With HSE06+D3, we obtain for Xe (space group Fm-3m) a lattice constant a of 6.616 angstrom, a calculated density of 3.012 g/cm^3, a mean nearest-neighbour distance of 4.678 angstrom and a minimum pair distance r_min around Xe sites of 4.678 angstrom. Experimentally, it has a = 6.24 Å (fcc, 88 K). Experimentally, Xe (solid, Fm-3m) has a density of 3560 kg/m³ (solid). Calculations on Pd4Cu3Sn2 (space group C2/m) ((100) in-plane biaxial strain of -1%) with r²SCAN yield a lattice constant a of 8.366 angstrom, a b-axis length of 4.036 angstrom, a cell parameter along the c axis of 8.117 angstrom, a calculated density of 10.62 g/cm^3, a mean nearest-neighbour distance of 2.638 angstrom and a shortest bond length from Sn to its first coordination sphere of 2.640 angstrom. With r²SCAN, we obtain for NbCo2Sn (space group Fm-3m) a lattice constant a of 6.161 angstrom, a calculated density of 9.357 g/cm^3 and a mean nearest-neighbour distance of 2.668 angstrom. Experiment gives it a = 6.152 Å and a density of 9.43 g/cm³ (AlCu2Mn type, X-ray density). Calculations on FeCoPd6 (space group P4/mmm) (at 5 GPa) with PBEsol yield a lattice constant a of 3.782 angstrom, a cell parameter along the c axis of 7.577 angstrom, a calculated density of 11.54 g/cm^3, a mean nearest-neighbour distance of 2.673 angstrom, a shortest bond length from Co to its first coordination sphere of 2.673 angstrom and a longest center-to-vertex distance in the Co coordination polyhedron of 2.674 angstrom. With rVV10, we obtain for CdSbI (space group P21/m) a lattice constant a of 5.006 angstrom, a b-axis length of 4.395 angstrom, a cell parameter along the c axis of 11.01 angstrom, a calculated density of 5.078 g/cm^3, a mean nearest-neighbour distance of 2.857 angstrom and a lattice angle β of the conventional cell of 103.0 degrees. With PBEsol, we obtain for In2Ge2S7 (space group C2/m) (remark: doubtful) a lattice constant a of 8.572 angstrom, a b-axis length of 10.49 angstrom and a lattice angle β of the conventional cell of 106.7 degrees. With PBEsol, we obtain for BaCoO2 (space group Cmme) ((010) in-plane biaxial strain of +0.75%) a lattice constant a of 5.472 angstrom, a b-axis length of 5.418 angstrom, a cell parameter along the c axis of 7.716 angstrom, a calculated density of 6.629 g/cm^3, a mean nearest-neighbour distance of 2.159 angstrom and a shortest bond length from Ba to its first coordination sphere of 2.657 angstrom. Calculations on COS (space group R3m) (at a pressure of 4 GPa) with HSE06+D3 yield a lattice constant a of 5.584 angstrom, a cell parameter along the c axis of 5.558 angstrom, a calculated density of 1.994 g/cm^3, a mean nearest-neighbour distance of 1.287 angstrom, a shortest bond length from S to its first coordination sphere of 1.540 angstrom and a longest center-to-vertex distance in the S coordination polyhedron of 1.540 angstrom. In experiments on COS (F0_2, R3m) at ambient pressure, a = 6.21, c = 5.87 Å (below 135 K). With rVV10, we obtain for C8H4As2 (space group P2_1/c) (at a pressure of 3 GPa) a lattice constant a of 4.143 angstrom, a b-axis length of 9.106 angstrom, a cell parameter along the c axis of 9.898 angstrom, a calculated density of 2.422 g/cm^3, a mean nearest-neighbour distance of 1.260 angstrom and a shortest bond length from As to its first coordination sphere of 1.734 angstrom. Calculations on GePb8C3 (space group P3m1) with r2SCAN+rVV10 yield a lattice constant a of 3.621 angstrom, a cell parameter along the c axis of 27.52 angstrom, a calculated density of 9.382 g/cm^3, a mean nearest-neighbour distance of 2.444 angstrom, a shortest bond length from C to its first coordination sphere of 1.848 angstrom and a longest center-to-vertex distance in the C coordination polyhedron of 2.287 angstrom. With r2SCAN+D3(BJ), we obtain for C10H2F4O2S (space group P-1) (at a pressure of 1 GPa) a lattice constant a of 5.508 angstrom, a cell parameter along the c axis of 10.45 angstrom, a calculated density of 2.110 g/cm^3, a mean nearest-neighbour distance of 1.308 angstrom, a shortest bond length from S to its first coordination sphere of 1.713 angstrom and a longest center-to-vertex distance in the S coordination polyhedron of 1.714 angstrom. In the lab, C10H2F4O2S (P-1) shows a = 5.802 Å (single crystal, 120 K, single-crystal X-ray diffraction, on the paper's own axes). Calculations on NiCu3Ru5 (space group Imm2) with r²SCAN yield a lattice constant a of 3.659 angstrom, a b-axis length of 7.973 angstrom, a cell parameter along the c axis of 7.804 angstrom, a calculated density of 11.01 g/cm^3, a mean nearest-neighbour distance of 2.569 angstrom and a shortest bond length from Ru to its first coordination sphere of 2.565 angstrom.